## Al$_{2}$InN$_{3}$ (space group Cmc2$_{1}$, No. 36), -1.5% (001) biaxial strain
MACE-MPA-0 (machine-learned potential) results
remark: without LO-TO splitting
top zone-centre optical mode: 720 cm-1

## CSi$_{7}$ (space group R3, No. 146), -0.5% axial strain in the [11$\bar{2}$0] direction
GFN1-xTB (tight binding) results
volume: 17 Å^3/atom

## HfZrTi$_{2}$O$_{8}$ (space group P422, No. 89)
DFT-PBEsol results
volume: 10 Å^3/atom

## germanium difluoride (space group P4$_{2}$/mnm, No. 136)
GLLB-SC results
calculated electronic band gap: 5.0 eV

## RuOs (space group Cmmm, No. 65)
DFT-PBE results
calculated electronic band gap: 0.0 eV

## LaSbAl$_{2}$O$_{6}$ (space group R32, No. 155), constrained to the LaSbFe$_{2}$O$_{6}$ lattice
SCAN results
calculated direct band gap: 1.961 eV

## Pd2Ru2GeSi (space group P-6m2)
DFT-r2SCAN results
electronic DOS in a window of about ±0.2 eV centered on the Fermi energy: 0.652 states/eV per atom

## Mg$_{3}$NiP$_{2}$O$_{9}$ (space group C2/m, No. 12)
PBE+U results
highest spin magnetic moment among all atomic sites: 1.830 μB

## NbWSi$_{4}$ (space group C2/m, No. 12), +1.5% axial strain in the [010] direction
DFT-PBE results
electronic DOS in a window of about ±0.2 eV centered on the Fermi energy: 0.257 states/eV per atom
strain-induced change in total energy: 2.310 meV per atom
uniaxial stress (+ tensile, − compressive): 3.622 GPa

## InAlAsSb (space group P3m1, No. 156)
DFT (LDA) results
minimum optical phonon frequency ω$_{min}$ at the Γ point (imaginary modes negative): 42.94 cm-1

## dibarium silicide (space group Fm$\bar{3}$m, No. 225), +1.5% biaxial strain in (001), no Poisson relaxation
DFT-PBEsol results
strain-induced change in total energy: 2.847 meV per atom
mean in-plane stress (negative in compression): 0.842 GPa

## C14 TaMn$_{2}$
DFT-PBEsol results
remark: doubtful: the average over energy may be far from the value at the Fermi level itself, and can even change the other way
electronic DOS in a window of about ±0.4 eV centered on the Fermi energy: 1.421 states/eV per atom

## cubic hafnia
PET-MAD-S 1.6 (machine-learned potential) results
relative energy E$_{rel}$ (reference: Pca21 structure): 60.49 meV per atom

## WMoO$_{6}$ (space group P4mm, No. 99)
DFT (LDA) results
remark: without LO-TO splitting
top zone-centre optical mode: 1040 cm-1

## cubic SrHfO3 (space group Pm-3m), +1.6% uniaxial strain along [110]
mBJ results
calculated direct band gap: 5.517 eV
expt.: SrHfO3 (Pnma): band gap 6.1 eV (film, spectroscopic ellipsometry)

## As3Sb (space group Pm), -0.8% uniaxial strain along [001]
DFT-PBEsol results
longest Sb–neighbour distance in the first coordination sphere: 3.034 Å
mean strain normal to the load axis: 0.087 %

## LuRe6Sn6 (space group P6/mmm), -1.2% biaxial strain in the (0001) plane
DFT-PBEsol results
ε$_{⊥}$ (normal to the (0001) plane): 0.901 %

## Mn$_{2}$Co$_{3}$Ni$_{3}$ (space group Pmm2, No. 25)
PET-OMat-S (machine-learned potential) results
shear modulus (VRH average): 81.52 GPa
E$_{VRH}$: 200.9 GPa
ν$_{H}$: 0.232
longitudinal wave velocity of the polycrystalline aggregate: 5.205 km/s
polycrystalline transverse sound velocity: 3.074 km/s
Debye temperature from elastic wave velocities: 454.1 K

## InAlSb$_{2}$ (space group Amm2, No. 38)
PBE+D3(BJ) results
remark: doubtful: it relaxed to a cell whose proportions differ from the given one's by over 8%
calculated electronic band gap: 0.0 eV

## RhPt$_{2}$Ni (space group P3m1, No. 156)
PET-OMat-S (machine-learned potential) results
minimum optical phonon frequency ω$_{min}$ at the Γ point (imaginary modes negative): 36.24 cm-1

## Hf$_{2}$N$_{2}$Se (space group P$\bar{3}$m1, No. 164), constrained to the Hf$_{2}$N$_{2}$S lattice
DFT-r2SCAN results
average nearest-neighbour interatomic distance: 2.247 Å
mean distance d$_{avg}$ of the 12 nearest atoms from the Se site: 2.975 Å

## InGaSeTe (space group P$\bar{6}$m2, No. 187), -0.5% (0001) biaxial strain
PBE+D3(BJ) results
minimum optical phonon frequency ω$_{min}$ at the Γ point (imaginary modes negative): 18.09 cm-1

## MoFeCuZn (space group P4mm, No. 99)
PET-OMat-S (machine-learned potential) results
remark: without LO-TO splitting
top zone-centre optical mode: 253 cm-1

## AuFeSe2 (space group Amm2)
DFT-PBE results
volume: 24 Å^3/atom